Simulation summary

When unstrained WSe2 (P63/mmc) is measured, the volume is 20.26 Å³/atom (diffraction). According to GFN1-xTB (tight binding), 2H-tungsten diselenide [P6$_3$/mmc, No. 194] (+1% biaxial strain parallel to (0001)) has an atomic volume of 19.2 Å³/atom.
At the r2SCAN meta-GGA level, BiAg$_4$ [Ccce, No. 68] (P = 1.5 GPa) shows an atomic volume of 21.0 Å³/atom.
At the DFT-LDA level, Cu$_2$SrO$_3$ [Cmmm, No. 65] shows an atomic volume of 12.6 Å³/atom.
According to DFT-LDA, MoW [Cmmm, No. 65] (+0.8% biaxial strain parallel to (100)) has an atomic volume of 15.4 Å³/atom.
According to DFT (PBEsol), Sn$_6$SSe$_3$Te$_2$ [C2/m, No. 12] (+1.2% biaxial strain parallel to (001)) has an atomic volume of 27.8 Å³/atom.
According to DFT (PBE), NbTi$_3$N$_4$ [I4/mmm, No. 139] (+1% biaxial strain parallel to (110)) has an atomic volume of 10.0 Å³/atom.
At the r2SCAN meta-GGA level, Lu$_2$YLaO$_6$ [P4/mmm, No. 123] shows an atomic volume of 14.9 Å³/atom.
At the DFT (PBEsol) level, Ba2BiTaO6 [R-3] shows an atomic volume of 15.7 Å³/atom.
According to PET-OMat-S (machine-learned potential), ZnCdO$_2$ [Pmc2$_1$, No. 26] has an atomic volume of 14.6 Å³/atom.
In the lab, unstrained LiRbF2 (C2/c) shows a volume of 15.92 Å³/atom (diffraction). At the PET-MAD-S 1.6 (machine-learned potential) level, LiRbF$_2$ [C2/c, No. 15] (under uniaxial strain of -1% in the [100] direction) shows an atomic volume of 15.5 Å³/atom.
Measurements on unstrained GaAs (F-43m) find a volume of 22.59 Å³/atom (diffraction). At the DFT (PBEsol) level, wurtzite GaAs [P63mc] (+2% biaxial strain in the (10-10) plane) shows an atomic volume of 23.3 Å³/atom.
According to WC, SnNiAg$_2$ [F-43m, No. 216] (under uniaxial strain of -1.5% in the [001] direction) has an atomic volume of 16.5 Å³/atom.